| Compound | Space group | Case | expt. | Method | Remark | Result |
|---|---|---|---|---|---|---|
| In3GaAl2N6 | P3m1 | - | - | DFT-PBEsol | - | incompressibility 159 GPa |
| Zr5C2P3 | R-3m | - | - | MACE-MPA-0 (machine-learned potential) | - | incompressibility 163 GPa |
| siderite (FeCO3) | R-3c | FM spin arrangement | - | DFT-r2SCAN | - | net magnetic moment μ 0.80 μ_B/atom |
| rocksalt HfC | - | - | - | DFT-PBEsol | - | DOS within ~0.2 eV of EF 0.146 states/eV per atom |
| Sb2Se3 | Pnma | -1.5% uniaxial strain along [010] | unstrained Sb2Se3 (orthorhombic, Pnma): smallest direct gap 1.17 eV (298 K) | HSE06@PBE | - | calculated smallest direct gap 1.232 eV |
| SnZrF6 | - | 2D sheet, biaxial in-plane strain ε = +1% | - | HSE06@PBE | - | calculated band-gap energy 6.55 eV |
| K2NiF4-type Sr2MnO4 | - | uniaxial strain ε = +2% along [110] | unstrained Sr2MnO4 (K2NiF4 type, I4/mmm): ordered moment 2.42 μB (for Mn, along c, neutron diffraction) | LAK | - | highest spin moment of any atom 2.780 μ_B |
| SnSi11 | P3m1 | - | - | DFT-PBEsol | doubtful | DOS within ~0.4 eV of EF 0.080 states/eV per atom |
| MgV2O6 | C2/m | - | - | DFT-PBEsol | - | min. Mg–1NN distance 2.025 angstrom; longest Mg–X distance (X = first-shell neighbor) 2.185 angstrom |
| CsGaRe2O6 | P4/mmm | - | - | DFT-PBEsol | - | enthalpy of formation -1.37 eV per atom |
| Fe2SSe | P-6m2 | under an applied pressure of 4 GPa | - | DFT (LDA) | - | DOS within ~0.2 eV of EF 0.895 states/eV per atom; mean Fermi velocity ⟨vF⟩ 2.814 10⁵ m/s |
| cubic ZnTe | - | - | volume 28.22 Å³/atom (diffraction) | PET-OMat-S+D3(BJ) (machine-learned potential) | - | cell volume per atom 28.2 A^3/atom |
| LuMn4Al8 | I4/mmm | under an applied pressure of 8 GPa | - | DFT-PBE | - | DOS within ~0.4 eV of EF 0.599 states/eV per atom |
| TiNb3O8 | P2/m | - | - | rVV10 | - | enthalpy of formation -2.86 eV per atom |
| PbTiN2 | R-3m | at 6 GPa | - | DFT (LDA) | - | cell volume per atom 12.0 A^3/atom |
| In3GaS4 | Cm | with the lattice vectors of In3GaSe4 | - | HSE06@PBE | - | calculated smallest direct gap 1.052 eV |